First-principles data

Compound & Symmetry & System & Functional & Remark & Result & expt. \\
\hline
Al1 Ba1 Ga1 S3 Se1 & Aem2, orthorhombic & - & DFT-r2SCAN & - & average distance from Se to its 2 nearest neighbors 2.405 Å & - \\
Sr3SSe2 & P-3m1 & (11-20) surface, 6.5 Å film & HISS & - & IP 4.51 eV & - \\
beta-trisilicon tetranitride & - & Ag_Si defect, 1 in 18 & DFT (LDA) & doubtful: the moment doesn't fit the electron count, so bands are partly filled on this k-mesh & net magnetic moment of the simulation cell (spin only) 2.582 Bohr magnetons; maximum local spin moment 0.558 Bohr magnetons & - \\
laitakarite (Bi₄Se₃) & R3̄m, rhombohedral & Cl_Se defect (3-fold site), 1 in 12 & HSE06+D3(BJ) & - & computed gap between the highest occupied and lowest unoccupied levels 0.000 eV & - \\
Co-Pd-Al compound Co₂PdAl₃ & P4/mmm, tetragonal & - & SevenNet-l3i5 (machine-learned potential) & - & lowest optical-branch frequency at the BZ center (negative for an imaginary mode) 82.88 cm-1 & - \\
ordered As₂S₁.₅Te₁.₅ & Cm, monoclinic & - & rev-vdW-DF2 & - & effective mass of electrons 0.16 m0 & - \\
Sn2Pt3S2Se8 & P3m1 & neutral Se interstitial, 45-atom cell, from the pure elements & DFT (LDA) & doubtful: it includes the strain energy of another functional's geometry & ΔEf 1.17 eV & - \\
monoclinic lutetium(III) oxide & C2/m, monoclinic & S_O defect (site 2 of 5), 1 in 18 & DFT-HSE06 & - & computed maximum bandgap in the neighbourhood of the Fermi energy 4.814 eV; computed gap between the highest occupied and lowest unoccupied levels 4.814 eV & undoped Lu2O3 (Ia-3): band gap = 5.5 eV (optical edge) \\
La-Ir-In-Sn compound La₃IrIn₃Sn₂ & P6̄2m, hexagonal & Y_La defect, 16.7% Y & HSE03 & - & density of states N(E) averaged over approximately EF ± 0.4 eV 0.294 states/eV per atom & - \\
CaHf₃N₄ (calcium hafnium nitride) & P6₃/mmc, hexagonal & - & r2SCAN+SOC & doubtful: it includes the strain energy of another functional's geometry & E_form -1.84 eV atom⁻¹ & - \\
Hf₅Mo₅Ge₆ (hafnium molybdenum germanide) & P321, trigonal & Mo_Hf (q = 0) defect (8-fold site), 32-atom cell, from the pure elements & PET-MAD-S 1.6 (machine-learned potential) & - & ΔEf 1.10 eV & - \\
PtPd₄InGe (platinum palladium indium germanide) & P4/mmm, tetragonal & Al_Pt defect, 1 in 4 & r2SCAN+rVV10 & - & substitution energy E_sub -0.74 eV & - \\
AuCu3-type UPb₃ & Pm3̄m, cubic & - & DFT-PBEsol & not the ground state & density of states N(E) averaged over approximately EF ± 0.4 eV 2.044 states/eV per atom; spin polarization near the Fermi level 63.67 %; maximum local spin moment 2.300 Bohr magnetons & ordered moment = 1.7 μB (polycrystal, for U, 4.2 K, powder neutron diffraction) \\
ordered In₀.₈₇₅Al₀.₁₂₅P₀.₁₂₅As₀.₈₇₅ & Pmm2, orthorhombic & - & HISS & - & computed maximum bandgap in the neighbourhood of the Fermi energy 1.066 eV; computed gap between the highest occupied and lowest unoccupied levels 1.066 eV & - \\
ordered LaZn₂In₀.₅Ga₁.₅ & P4̄m2, tetragonal & Nᵢ (q = 0) defect, 30-atom cell & DFT-PBEsol & - & density of states N(E) averaged over approximately EF ± 0.4 eV 0.316 states/eV per atom & - \\
BaOsCoO6 & P312 & neutral Co interstitial, 27-atom cell & r2SCAN+rVV10 & - & computed maximum bandgap in the neighbourhood of the Fermi energy 0.569 eV; computed gap between the highest occupied and lowest unoccupied levels 0.569 eV & - \\
SrPdAuAs2 & - & (100) film, about 9 Å thick (on the ordered crystal's own axes), with Cd for the outermost Au & DFT-HSE06 & - & computed bandgap energy 0.00 eV & - \\
Pt3 S5 Se5 Zr2 & P3m1, trigonal & Va_Se (q = 0) defect (site 5 of 5), 45-atom cell, from the pure elements & rVV10 & - & ΔEf 2.94 eV & - \\
NbCo5 & Cmmm & (100) surface, 3.6 Å film & DFT-PBEsol & - & surface energy σ 2.92 J m-2 & - \\
manganese(II) hexafluorotitanate (MnTiF₆) & Fm3̄m, cubic & (001) surface, 4.0 Å film & MACE-MPA-0 (machine-learned potential) & - & surface energy σ 0.45 J m-2 & - \\
Sc2RhGa3 & P63/mmc & (10-10) surface, 4.5 Å film & DFT-r2SCAN & - & average nearest-neighbor distance ⟨dNN⟩ 2.715 Å; geometric slab thickness excluding atomic radii 3.432 Å; shortest interatomic distance d_min 2.570 Å & - \\
Sn2Pt2S7Te & Cm & neutral S vacancy (site 5 of 5), 24-atom cell, from the pure elements & MACE-MPA-0 (machine-learned potential) & - & ΔEf 1.61 eV & - \\
Y-Ti-Co compound YTi₂Co₂ & I4/mmm, tetragonal & (100) surface, 4.1 Å film & DFT-r2SCAN & - & surface energy σ 1.72 J m-2 & - \\
NbWMo2 & F-43m & (110) surface, 4.5 Å film & HISS & - & density of states N(E) averaged over approximately EF ± 0.2 eV 0.672 states/eV per atom & - \\
Ti-Sn compound Ti₅Sn & - & (100)-oriented film, about 8 Å thick, with Nb for the outermost Ti & DFT-r2SCAN & - & work function Φ 4.52 eV & - \\
Y-Ru-Ni compound Y₄RuNi₃ & P4/mmm, tetragonal & - & DFT-PBEsol & - & K0 100 GPa & - \\
CsCaMnCl₆ (cesium calcium manganese chloride) & C2, monoclinic & (100) surface, 10.4 Å film & DFT (LDA) & - & IP 6.44 eV & - \\
PbAl₂TiO₆ (lead aluminum titanium oxide) & C2/c, monoclinic & (001) surface, 8.3 Å film & r2SCAN+rVV10 & - & electron affinity (EA) 3.60 eV & - \\
Rb₂NaMnO₄ (rubidium sodium manganese oxide) & P2₁/m, monoclinic & - & DFT-HSE06 & - & computed maximum bandgap in the neighbourhood of the Fermi energy 3.685 eV; computed gap between the highest occupied and lowest unoccupied levels 3.685 eV; maximum local spin moment 1.634 Bohr magnetons & - \\
zirconium disilicide (ZrSi₂) & C2/c, monoclinic & Ni_Si defect (next to 2 Si and 6 Zr), 1 in 20 & DFT-r2SCAN & - & lattice parameter along the a axis 3.694 Å; lattice parameter b 14.79 Å; c lattice constant 3.673 Å; average of the 8 shortest interatomic distances from the doping site 2.667 Å; relative variation of the volume per atom -0.178 % & - \\
La-Ag-Ga compound La₈AgGa₂ & C2/m, monoclinic & (010) surface, 7.7 Å film & DFT-r2SCAN & - & surface energy σ 0.80 J m-2 & - \\
MnAgIn₂Te₄ (manganese silver indium telluride) & I4̄2m, tetragonal & Cd_In defect, 1 in 8 & DFT-r2SCAN & - & density of states N(E) averaged over approximately EF ± 0.4 eV 0.262 states/eV per atom; spin polarization near the Fermi level -59.13 %; net magnetic moment of the simulation cell (spin only) 17.58 Bohr magnetons; maximum local spin moment 4.164 Bohr magnetons & - \\